According to optPBE-vdW, Al9Nb2Ti (space group No. 69) (under 5 GPa pressure) has a volume of 15.5 Å³ per atom.
As measured, unstrained ZrB2 (P6/mmm) has a volume of 10.18 Å³/atom (diffraction). At the SCAN level, AlB2-type zirconium diboride (-1% equibiaxial strain in (10-10)) shows a volume of 10.1 Å³ per atom.
According to LDA, HfAu4 (space group I4/m) has an average DOS within approximately ±0.2 eV of the Fermi level of 0.285 states/eV per atom.
At the MACE-MPA-0 (machine-learned potential) level, LiAgRh4 (space group No. 47) ([010], [001] shear strain component = +2.4%) (remark: without LO-TO splitting) shows an ω_max(Γ) of 440 1/cm.
At the r2SCAN level, Bi4YLa3 (space group No. 65) shows a softest optical mode frequency at q = 0 (negative if unstable) of 48.50 1/cm.
According to LDA, MgHg3Se4 (space group P-43m) (remark: without LO-TO splitting) has an ω_max(Γ) of 278 1/cm.
According to r²SCANh, BaGaAlSe4 (space group P4/nbm) (-1.5% biaxial strain in the (001) plane) has a computed E_gap of 2.84 eV.
At the HSE06 level, Rb3KCl4F4 (space group No. 38) ([001], [100] shear strain component = +1.8%) shows a computed E_gap of 4.70 eV.